DFT results

compound  symmetry  system  experiment  method  remark  result
PtAu3  Pm-3m, #221  on the lattice of Ru3Pt  -  PBE+SOC  doubtful  N(E) within ~0.2 eV of EF 0.385 states/eV per atom; mean carrier speed at the Fermi energy 7.369 10⁵ m/s
Ti4ZnPbC2  P-6m2, #187  -3% uniaxial strain along [11-20], other dimensions held  -  DFT-PBE  doubtful: the average over energy may be far from the value at the Fermi level itself, and can even change the other way  N(E) within ~0.2 eV of EF 0.469 states/eV per atom
Ti2CS MAX phase  -  at 4 GPa  -  DFT-PBE  -  N(E) within ~0.2 eV of EF 0.258 states/eV per atom
ordered TaSi0.5Ge0.5  Immm, #71  -  -  DFT-PBE  -  N(E) within ~0.2 eV of EF 0.475 states/eV per atom; mean carrier speed at the Fermi energy 6.628 10⁵ m/s
FeCoNi2  Pmm2, #25  -  -  DFT-r2SCAN  -  N(E) within ~0.2 eV of EF 0.578 states/eV per atom; DOS spin polarization near EF -51.19 %; maximum site-projected spin moment 3.029 μ_B
CoPtAl  P3m1, #156  -  -  PW91  -  N(E) within ~0.2 eV of EF 0.884 states/eV per atom; mean carrier speed at the Fermi energy 2.997 10⁵ m/s; DOS spin polarization near EF -33.85 %; maximum site-projected spin moment 0.814 μ_B
Ge3C  C2/m, #12  -1% biaxial strain in the (010) plane  -  DFT (LDA)  -  N(E) within ~0.2 eV of EF 0.057 states/eV per atom
TaSSe  R3m, #160  -  -  optB88-vdW  -  N(E) within ~0.2 eV of EF 0.814 states/eV per atom; mean carrier speed at the Fermi energy 2.516 10⁵ m/s
LiCo2AlO4  C2/m, #12  -  -  DFT-PBEsol  -  N(E) within ~0.2 eV of EF 0.424 states/eV per atom; DOS spin polarization near EF -100 %; maximum site-projected spin moment 2.506 μ_B
HfTa2C3  Immm, #71  -  -  PW91  -  N(E) within ~0.2 eV of EF 0.280 states/eV per atom
NaGaS2  P-6m2, #187  on the lattice of InGaS2  -  DFT (LDA)  -  N(E) within ~0.2 eV of EF 0.597 states/eV per atom
TiWAl2Ru2  Imm2  on the lattice of TiWAl2Co2  -  RPBE  -  N(E) within ~0.2 eV of EF 1.013 states/eV per atom
Ti2TaVSi4  Pmm2, #25  +1% biaxial strain in the (001) plane  -  vdW-DF-cx  -  N(E) within ~0.2 eV of EF 0.501 states/eV per atom
YNiO3  R-3c, #167  on the lattice of LaNiO3  unstrained YNiO3 (monoclinic distorted perovskite, insulating state, P21/c): ordered moment = 1.4 μB (powder, for Ni)  DFT-PBEsol  -  N(E) within ~0.2 eV of EF 0.343 states/eV per atom; DOS spin polarization near EF -26.12 %; maximum site-projected spin moment 0.488 μ_B
SrFeNC2  P4/mmm, #123  -  -  DFT-PBE  -  N(E) within ~0.2 eV of EF 0.802 states/eV per atom; DOS spin polarization near EF -48.59 %; maximum site-projected spin moment 0.274 μ_B
MoCrB2  I4_1md, #109  -  -  DFT-PBE  -  N(E) within ~0.2 eV of EF 0.487 states/eV per atom
Fe6GaBi  P-6m2, #187  spins alternating (0001) planes  -  DFT-r2SCAN  -  N(E) within ~0.2 eV of EF 0.815 states/eV per atom; DOS spin polarization near EF -13.88 %; maximum site-projected spin moment 2.758 μ_B; energy relative to the ferromagnetically initialized state 260.9 meV per Fe atom
Zr2VRu3Si3  Amm2, #38  +2% biaxial strain in the (001) plane  -  rSCAN  -  N(E) within ~0.2 eV of EF 0.500 states/eV per atom; DOS spin polarization near EF 30.89 %; maximum site-projected spin moment 1.612 μ_B
SnSi3C2Ge2  P3m1, #156  -  -  DFT-PBEsol  -  N(E) within ~0.2 eV of EF 0.133 states/eV per atom
ordered In0.25Ga0.75N  Pm-3m, #221  -  -  DFT-PBE  doubtful  N(E) within ~0.2 eV of EF 0.083 states/eV per atom
CuPdNiGa  F-43m, #216  at 2.5 GPa  -  optB88-vdW  -  N(E) within ~0.2 eV of EF 0.525 states/eV per atom; mean carrier speed at the Fermi energy 5.757 10⁵ m/s
In3Al2PSb4  R3m, #160  -  -  DFT-PBE  -  N(E) within ~0.2 eV of EF 0.046 states/eV per atom
AuTlSeTe  P3m1, #156  at 2 GPa  -  DFT-PBE  doubtful  N(E) within ~0.2 eV of EF 0.337 states/eV per atom
TiSi2  Fm-3m  -  -  DFT-PBE  -  N(E) within ~0.2 eV of EF 1.017 states/eV per atom; mean carrier speed at the Fermi energy 3.839 10⁵ m/s; DOS spin polarization near EF 23.50 %; maximum site-projected spin moment 0.431 μ_B
Nb3V2CN4  Amm2, #38  +3% biaxial strain in the (010) plane  -  DFT-r2SCAN  -  N(E) within ~0.2 eV of EF 0.400 states/eV per atom; strain-induced change in total energy 37.76 meV per atom; average of the two in-plane principal stresses (tension taken as positive) 19.61 GPa
Ti2TaNbW4  P2/m, #10  -  -  DFT-PBEsol  -  N(E) within ~0.2 eV of EF 1.151 states/eV per atom; VRH shear modulus G 70.56 GPa; Hill Young's modulus EH 192.1 GPa
LiAgCl3  R3c, #161  -  -  DFT-PBE  -  N(E) within ~0.2 eV of EF 0.534 states/eV per atom
MoRh  R-3m, #166  -  -  DFT-r2SCAN  -  N(E) within ~0.2 eV of EF 0.848 states/eV per atom; mean carrier speed at the Fermi energy 6.333 10⁵ m/s
IrOS  Cmmm, #65  -  -  DFT-PBE  -  N(E) within ~0.2 eV of EF 0.574 states/eV per atom
Te  Pm-3m, #221  -  -  DFT-PBE  -  N(E) within ~0.2 eV of EF 0.575 states/eV per atom; mean carrier speed at the Fermi energy 15.55 10⁵ m/s
Sn3Ge2Pb  Imm2, #44  -  -  revTPSS  -  N(E) within ~0.2 eV of EF 0.113 states/eV per atom
CuSnO2  P4mm, #99  -  -  r2SCAN+D3(BJ)  doubtful: it relaxed to a cell whose proportions differ from the given one's by over 8%  N(E) within ~0.2 eV of EF 0.235 states/eV per atom; mean carrier speed at the Fermi energy 5.186 10⁵ m/s